First-principles data

Task: estimate the r2SCAN result for Ba2IrRhSb2F2 (P-4m2).
Answer: cell volume per atom 22.8 Å³/atom

Q: What does rev-vdW-DF2 give for Te (P212121)?
A: The cell volume per atom is 33.6 Å³/atom.
When Te (P3121) is measured, the volume is 34.00 Å³/atom (diffraction).

Task: estimate the PBEsol result for La3B2C2N2 (C2/m) ((100)-plane biaxial strain: -0.5%).
Answer: cell volume per atom 15.2 Å³/atom

Task: estimate the LDA result for NbO2 (Fmm2).
Answer: cell volume per atom 12.0 Å³/atom
Experimentally, NbO2 (I41/a) has a volume of 11.72 Å³/atom (diffraction).

Task: estimate the rev-vdW-DF2 result for Sn2TeO6 (P-31m).
Answer: cell volume per atom 14.2 Å³/atom

Q: What does PET-OMat-S (machine-learned potential) give for CrNi (P4/mmm)?
A: The cell volume per atom is 11.0 Å³/atom.

Task: estimate the MACE-MPA-0+D3(BJ) (machine-learned potential) result for SrNbNO2 (Ima2).
Answer: cell volume per atom 13.5 Å³/atom

Q: What does HSE06 give for NaAu3ZrTe4 (P-42m) ((100)-plane biaxial strain: -3.6%)?
A: The cell volume per atom is 29.7 Å³/atom.

Q: What does HSE06+D3(BJ) give for C24H12B2N4S4 (P-1) (at 1 GPa)?
A: The cell volume per atom is 11.4 Å³/atom.
In experiments on C24H12B2N4S4 (P-1) at ambient pressure, the volume is 12.53 Å³/atom (173 K, diffraction).

Q: What does PET-MAD-S 1.6 (machine-learned potential) give for SnSi2 (P3m1)?
A: The cell volume per atom is 24.8 Å³/atom.

Task: estimate the WC result for H8N2ClF (F-43m).
Answer: cell volume per atom 7.6 Å³/atom

Q: What does r2SCAN give for BaAg2GeS3Se (P21)?
A: The cell volume per atom is 24.7 Å³/atom.

Task: estimate the PBEsol result for Pt8CuAg (P4/m).
Answer: cell volume per atom 14.8 Å³/atom

Q: What does PBEsol give for Y2TeO6 (I-42m)?
A: The cell volume per atom is 14.1 Å³/atom.
In the lab, Y2TeO6 (P212121) shows a volume of 13.08 Å³/atom (293 K, diffraction).

Q: What does PBEsol give for NbMo (Cmmm)?
A: The cell volume per atom is 16.3 Å³/atom.

Q: What does PBEsol give for Ti5Si (Cmmm) (remark: doubtful: it relaxed to a cell whose proportions differ from the given one's by over 8%)?
A: The cell volume per atom is 15.6 Å³/atom.